Simulation summary

According to r2SCAN, ScHf5 (21-30) in P-62m has a surface energy of 1.96 J/m2. According to OFR2, manganese metal (Mn) in Im-3m has a net moment of 0.00 μB/atom. At the TASK level, ZnSc2Se4 in Fd-3m shows a calculated excess of the least direct gap over the band gap in TASK of 0.00 eV. At the r2SCAN level, the (111) surface of LaMg4Ag2 in P42/mnm shows a work function of 3.32 eV. At the r2SCAN level, Ti2TcCo in Fm-3m shows a net moment of 0.00 μB/atom. According to Boltzmann equation in r2SCAN+rVV10, with Hg's mass set to 112.4, HgSnAs2 in I-42d (temperature: 300, mass of: Hg, mass: 112.4) (remark: without scattering by electrons) has a lattice thermal conductivity along b at 300 K by the Boltzmann equation in r2SCAN, with one element's mass changed of 1.57 W/(m K) and a lattice thermal conductivity along c at 300 K by the Boltzmann equation in r2SCAN, with one element's mass changed of 1.49 W/(m K). At the r2SCAN level, ScPd in Fm-3m shows a shear modulus of 18 GPa and a Young's modulus of 51 GPa. At the r2SCAN level, the (20-1) surface of La2Ti2O7 in C2/m shows a surface energy of 0.71 J/m2. According to r2SCANh, ZnSc2O4 spinel has a calculated band gap of 4.62 eV. At the r2SCAN level, cubic perovskite BaRuO3 in Pm-3m shows a largest atomic moment of 1.23 μB, a magnetisation of 0.39 T, a size of the spin polarisation at Fermi level of 59 % and a lead of parallel spins over the best other order of 24 meV per magnetic atom. Experimentally, it has a saturation moment per atom of 0.16 μB (3C cubic perovskite). According to r2SCAN, YCoGe2 in Cmcm has a phonon-limited resistivity at 300 K along the best direction in r2SCAN, with any correction for spin-orbit coupling of 14.23 μΩ cm. At the r2SCAN level, Sc2Ni2Tl in Cmmm shows a volume of 17.6 Å³/atom. At the r2SCAN level, AgZn2F5 in C2/m shows an energy of formation of -2.18 eV/atom. According to Boltzmann equation in r2SCAN+U, SrV2O5 in Pmmn (temperature: 600) (remark: without scattering by spins) has a mean lattice thermal conductivity at 600 K by the Boltzmann equation in r2SCAN+U of 3.75 W/(m K), a lattice thermal conductivity in its worst direction at 600 K by the Boltzmann equation in r2SCAN+U of 2.38 W/(m K) and a ratio of the best direction's lattice thermal conductivity to the worst's at 600 K by the Boltzmann equation in r2SCAN+U of 2.11. At the r2SCAN level, BaGa2O3S in Imm2 shows a lattice thermal conductivity in its best direction at 300 K by the Boltzmann equation in r2SCAN of 2.12 W/(m K). At the r2SCAN level, Pd5Al3 (100) in Pbam shows a surface energy of 1.68 J/m2.